First-principles data

crystal	symmetry	functional	remark	heat of formation [eV atom⁻¹]	experiment
SrAl2HfO6	P4/mmm, no. 123	PBEsol	-	-3.06	-
TaAlAs	C2	PBEsol	-	-0.30	-
CaSrMn2O6	P4/mmm, no. 123	PBE	not the ground state	-2.24	-
B4N3P	Pmm2, no. 25	PET-MAD-S 1.6 (machine-learned potential)	-	-0.71	-
Mg6SSe5	R3, no. 146	SevenNet-l3i5 (machine-learned potential)	-	-1.28	-
ReW3Se4Te4	P3m1, no. 156	r2SCAN	doubtful: it includes the strain energy of another functional's geometry	-0.22	-
Co6Al2C	P4/mmm, no. 123	r2SCAN	doubtful: it includes the strain energy of another functional's geometry	-0.13	-
K5AuCS	R3m, no. 160	PBE	-	0.00	-
RbLiS2	P3m1, no. 156	SevenNet-0+D3(BJ) (machine-learned potential)	-	-0.91	-
HfTiN2	P4/mmm, no. 123	PBEsol	-	-1.93	-
La2Sc2Si3	P-6m2, no. 187	PBEsol	-	-0.32	-
GeBi4Te7	P-3m1, no. 164	rev-vdW-DF2	-	-0.20	formation enthalpy = -0.165 eV/atom (quantitative DTA)
NiMn2SnO6	R3, no. 146	PBE	not the ground state	-1.32	-
Sn2GeSi	R3m, no. 160	PET-OMat-S (machine-learned potential)	-	0.10	-
spinel ZnIn2O4	Fd-3m	revPBE	doubtful: it includes the strain energy of another functional's geometry	-1.36	-
Li12Mn4SO11	Amm2, no. 38	r2SCAN	not the ground state; doubtful: it includes the strain energy of another functional's geometry	-1.97	-